ordered Mg0.25Cd0.5Zn0.25Se (space group Pm) (under 1 GPa pressure) was studied in GGA-PBEsol, where its cell volume per atom equals 25.7 A^3/atom.

In2GaAlP4 (space group P-4m2) was studied in DFT-LDA, where its cell volume per atom equals 22.1 A^3/atom.

Within r2SCAN+SOC, B4InNSb4 (space group R3m) is found to have a cell volume per atom of 17.8 A^3/atom.

Within GGA-PBEsol, HgSn4S5 (space group R-3m) is found to have a cell volume per atom of 23.0 A^3/atom.

Within r²SCAN, beta-B2Mo (space group R-3m) (under 2.5 GPa pressure) is found to have a cell volume per atom of 9.0 A^3/atom. As measured, B2Mo (P6/mmm) at ambient pressure has a volume of 8.36 Å³/atom (diffraction).

ordered HgS0.5Se0.25Te0.25 (space group Cm) was studied in GGA-PBEsol (remark: doubtful), where its cell volume per atom equals 28.3 A^3/atom.

Within DFT-LDA, CsScS2 (space group P63/mmc) is found to have a cell volume per atom of 24.1 A^3/atom.

W (space group Im-3m) (-0.5% uniaxial strain along [111]) was studied in optB86b-vdW, where its cell volume per atom equals 15.8 A^3/atom. Experimentally, unstrained W (Im-3m) has a volume of 15.85 Å³/atom (diffraction).

O2RbSc (space group R-3m) was studied in SevenNet-l3i5 (machine-learned potential), where its cell volume per atom equals 15.1 A^3/atom. Experiment gives O2RbSc (P63/mmc) a volume of 14.63 Å³/atom (diffraction).

rock-salt CZr (uniaxial strain ∥ [111]: +2%) was studied in HSEsol, where its cell volume per atom equals 12.9 A^3/atom. In the lab, unstrained CZr (Fm-3m) shows a volume of 12.98 Å³/atom (298 K, diffraction).

Ba4H4At3Br (space group I4mm) was studied in r²SCAN, where its cell volume per atom equals 30.1 A^3/atom.

antiperovskite InNSc3 was studied in optPBE-vdW, where its cell volume per atom equals 17.9 A^3/atom. Experimentally, InNSc3 (Pm-3m) has a volume of 17.60 Å³/atom (diffraction).

Within PET-MAD-S 1.6 (machine-learned potential), InO8W2Y (space group P-3m1) is found to have a cell volume per atom of 19.3 A^3/atom.

Within GGA-PBEsol, GeInTe2 (space group R-3m) ((0001)-plane biaxial strain: -1.5%) is found to have a cell volume per atom of 27.1 A^3/atom.

MoSnW (space group I4/mmm) ((001)-plane biaxial strain: -1%) was studied in HSE, where its cell volume per atom equals 18.2 A^3/atom.

K4O3Pd2S3 (space group Cm) was studied in SevenNet-l3i5 (machine-learned potential), where its cell volume per atom equals 20.1 A^3/atom.

PdY (space group Cmcm) (uniaxial strain ∥ [010]: +2.4%) was studied in GGA-PBEsol, where its cell volume per atom equals 21.7 A^3/atom.

Within r²SCAN, Ge2Pt3SiTi3 (space group I-4m2) is found to have a cell volume per atom of 17.3 A^3/atom.

Within DFT-LDA, AlPdRhZr (space group I-4m2) is found to have a cell volume per atom of 15.4 A^3/atom.

Within r²SCAN, Zr3ON (space group R-3) is found to have a cell volume per atom of 14.4 A^3/atom.

Within DFT-LDA, BGaP2 (space group Cm) is found to have a cell volume per atom of 15.3 A^3/atom.

Within PET-OMAD-S+D3(BJ) (machine-learned potential), ordered BaTe0.5S0.5 (space group P4/mmm) is found to have a cell volume per atom of 35.8 A^3/atom.

Within GGA-PBEsol, CPSb2Zr4 (space group P-3m1) is found to have a cell volume per atom of 19.0 A^3/atom.

ordered Sn0.25Si0.75 (space group Cmcm) was studied in AM05, where its cell volume per atom equals 23.2 A^3/atom.

Within optB88-vdW, CrB-type BV (space group Cmcm) ((100)-plane biaxial strain: +2.4%) is found to have a cell volume per atom of 9.4 A^3/atom. Measurements on unstrained BV (Cmcm) find a volume of 9.43 Å³/atom (diffraction).

ordered Ba0.5Ca0.5Mo2O4 (space group Amm2) (uniaxial strain ∥ [001]: +2.4%) was studied in HSE, where its cell volume per atom equals 11.8 A^3/atom.

Ru2N (space group R-3m) (at 8 GPa) was studied in GGA-PBEsol, where its cell volume per atom equals 10.6 A^3/atom.

V4WZr (space group F-43m) (under 9 GPa pressure) was studied in DFT-LDA, where its cell volume per atom equals 13.9 A^3/atom.

CsCl-type MgRh (space group Pm-3m) was studied in DFT-LDA, where its cell volume per atom equals 14.1 A^3/atom. Experiment gives it a volume of 14.88 Å³/atom (diffraction).

Ba4SeSH4 (space group Cmmm) was studied in DFT-LDA, where its cell volume per atom equals 22.0 A^3/atom.

Within LAK, Ca4Pt (space group Pm-3m) is found to have a cell volume per atom of 37.3 A^3/atom.

Within PET-MAD-S 1.6+D3(BJ) (machine-learned potential), BFS (space group Amm2) is found to have a cell volume per atom of 17.6 A^3/atom.